{"compound": "Cs2HgRb2Sb2", "space_group": "R-3m", "method": "HSE06", "computed least direct gap [eV]": 1.52, "computed band gap with spin-orbit coupling [eV]": 1.33, "computed least direct gap with spin-orbit coupling [eV]": 1.33}
{"compound": "Cl5CuK2Sr", "space_group": "Cmc2_1", "method": "HSE06", "computed least direct gap [eV]": 4.05, "computed band gap with spin-orbit coupling [eV]": 4.01}
{"compound": "RbPHSe3", "space_group": "C2/m", "method": "HSE06", "computed least direct gap [eV]": 2.00, "computed band gap with spin-orbit coupling [eV]": 1.98}
{"compound": "As4SiSnZn2", "space_group": "I-42m", "method": "HSE06", "computed least direct gap [eV]": 0.78, "computed band gap with spin-orbit coupling [eV]": 0.65, "computed least direct gap with spin-orbit coupling [eV]": 0.67}
{"compound": "Ga2PbS2Se2", "space_group": "Cccm", "method": "HSE06", "computed least direct gap [eV]": 3.10, "computed band gap with spin-orbit coupling [eV]": 2.45, "computed least direct gap with spin-orbit coupling [eV]": 2.45}
{"compound": "rhombohedral alite (Ca3O5Si)", "method": "HSE06", "computed least direct gap [eV]": 4.82, "computed band gap with spin-orbit coupling [eV]": 4.82}
{"compound": "CrHLiO5P", "space_group": "P-1", "method": "r2SCAN+U", "computed least direct gap [eV]": 3.27}
{"compound": "KO8SbV2", "space_group": "C2/m", "method": "HSE06", "computed least direct gap [eV]": 4.65, "computed band gap with spin-orbit coupling [eV]": 4.35, "computed least direct gap with spin-orbit coupling [eV]": 4.65}
{"compound": "BrPt", "space_group": "R-3m", "method": "HSE06", "computed least direct gap [eV]": 1.33, "computed band gap with spin-orbit coupling [eV]": 1.10, "computed least direct gap with spin-orbit coupling [eV]": 1.30}
{"compound": "BaCaGeO4", "space_group": "P2_1/m", "method": "r²SCAN", "computed least direct gap [eV]": 4.48}
{"compound": "livingstonite HgS8Sb4", "method": "r2SCAN+rVV10", "computed least direct gap [eV]": 1.41, "computed band gap with spin-orbit coupling [eV]": 1.27, "measured": "band gap 1.68 eV (powder, diffuse reflectance absorption edge)"}
{"compound": "Ba2S8Zr3", "space_group": "C2/m", "method": "r2SCAN+rVV10", "computed least direct gap [eV]": 1.94}